{"formula": "Sm2VRh3Si4", "sg": "C222", "xc": "r2SCAN meta-GGA", "bulk modulus B [GPa]": 148}
{"formula": "Cs5Fe4S9", "sg": "C2/m", "xc": "r2SCAN meta-GGA", "net magnetic moment μ [μB/atom]": 0.06}
{"formula": "CuMn4InO8", "sg": "No. 119", "xc": "the learned potential PET-OMATPES, at its own relaxed structure and not DFT's", "volume after relaxation with a machine learning potential [Å^3/atom]": 11.30, "MLFF-predicted E_form after MLFF relaxation [eV/atom]": -1.848, "MLIP energy above competing phases (MLIP-relaxed structures) [meV atom⁻¹]": 47}
{"formula": "Co2Be7Si2", "sg": "No. 8", "xc": "DFT (PBE)", "formation energy [eV/atom]": -0.18}
{"formula": "Sb2O3", "sg": "No. 36", "measured": "Sb2O3 (Fd-3m): optical gap 4.0 eV (roughly, for indirect transitions, at an unstated temperature, by optical measurements); Sb2O3 (Pccn): band gap 3.32 eV (powder, UV-Vis diffuse reflectance)", "xc": "HSE06 hybrid DFT", "computed Eg (direct) [eV]": 3.85, "computed SOC-corrected band gap [eV]": 3.84}
{"formula": "NaBaAs", "sg": "No. 62", "xc": "r2SCAN+rVV10", "energy relative to competing phases [meV atom⁻¹]": 6}
{"formula": "Na2H(BH4)", "sg": "No. 7", "xc": "r2SCAN meta-GGA", "atomic volume [Å^3/atom]": 12.0}
{"formula": "Rb2CuC3", "sg": "No. 160", "xc": "HSE06 hybrid DFT", "computed Eg (direct) [eV]": 3.90, "density ρ [g cm⁻³]": 2.61, "energy relative to competing phases [meV atom⁻¹]": 322}
{"formula": "PbNiO3", "sg": "R3c", "xc": "a Pourbaix diagram (r2SCAN+U, with tabulated energies of ions and oxides)", "peak proportion of atoms other than oxygen and hydrogen passing into solution or the gas phase in the 0.6 to 1.5 V window at pH 14 [%]": 100, "PBR based on oxygen-containing solid products at the largest decomposition driving force (pH 14, 0.6 to 1.5 V)": 0.0}
{"formula": "KMo2F7", "sg": "No. 139", "xc": "r2SCAN+U", "density ρ [g cm⁻³]": 4.48, "energy relative to competing phases [meV atom⁻¹]": 94}
{"formula": "Pu(OH)3", "sg": "No. 173", "xc": "r2SCAN+rVV10", "atomic volume [Å^3/atom]": 9.4}
{"formula": "RaSrLuTaO6", "sg": "No. 82", "xc": "r2SCAN meta-GGA", "density ρ [g cm⁻³]": 8.74, "atomization energy per atom [eV/atom]": 6.68}